formula & symmetry & case & experiment & theory & remark & result \\
\hline
Fe₄Co₂SnSi & P4̄m2 & - & - & PBEsol & - & lattice constant a 3.992 Å; lattice constant c 5.857 Å; density 8.681 g/cm³; mean distance to the nearest neighbour 2.442 Å; mean distance from Fe to its 8 nearest neighbours 2.477 Å \\
TiV₄W & F4̄3m & Ta_V, 1 out of 16 & - & r2SCAN & - & lattice constant a 7.045 Å; mean distance from the doped site to its 6 nearest neighbours 2.570 Å; change in volume per atom 1.647 % \\
orthorhombic CuGeO₃ & - & - & a = 4.81, b = 8.47, c = 2.941 Å (orthorhombic uniform (undistorted) phase, 300 K, Pbmm setting, diffraction, on the paper's own axes), density 5.11 g/cm³ & rVV10 & not the ground state & lattice constant a 8.329 Å; lattice constant b 2.998 Å; lattice constant c 4.944 Å; density 4.955 g/cm³; mean distance to the nearest neighbour 1.825 Å; mean spacing of the layers 4.944 Å \\
EuMg₂Ge₂ & Fmmm & - & - & PBEsol & - & lattice constant a 6.138 Å; lattice constant b 6.147 Å; lattice constant c 11.53 Å; density 5.281 g/cm³; mean distance to the nearest neighbour 2.749 Å; mean distance from Ge to its 5 nearest neighbours 2.673 Å \\
Cd₅ZnS₆ & Pm & Li_Cd (site 1 of 5), 1 out of 20 & - & r2SCAN & - & lattice constant a 7.102 Å; lattice constant b 4.063 Å; lattice constant c 10.02 Å; mean distance from the doped site to its 4 nearest neighbours 2.469 Å; change in volume per atom -0.925 % \\
TiGe₂ & P6₂22 & - & TiGe2 (TiSi2 type, Fddd): density 6.69 g/cm³ (X-ray) & r2SCAN & - & lattice constant a 4.918 Å; lattice constant c 6.781 Å; density 6.772 g/cm³; mean distance to the nearest neighbour 2.668 Å; shortest distance between two atoms 2.666 Å \\
VAl₂ & Fddd & - & - & r2SCAN & - & lattice constant a 5.402 Å; lattice constant b 5.402 Å; lattice constant c 23.65 Å \\
LiScHf₂O₆ & R3 & Co_Li, 1 out of 4 & - & r2SCAN & - & lattice constant a 5.337 Å; lattice constant c 14.36 Å; mean distance from the doped site to its 3 nearest neighbours 2.232 Å; change in volume per atom 0.219 % \\